DFT results

## CLYC (caesium lithium yttrium chloride)
PET-OMat-S (machine-learned potential) results
V/N: 30 A^3/atom
measured: volume 28.82 Å³/atom (diffraction)

## Ba2AgSb (space group Fm-3m)
PBE+D3(BJ) results
remark: without LO-TO splitting
top zone-centre optical mode: 96 cm-1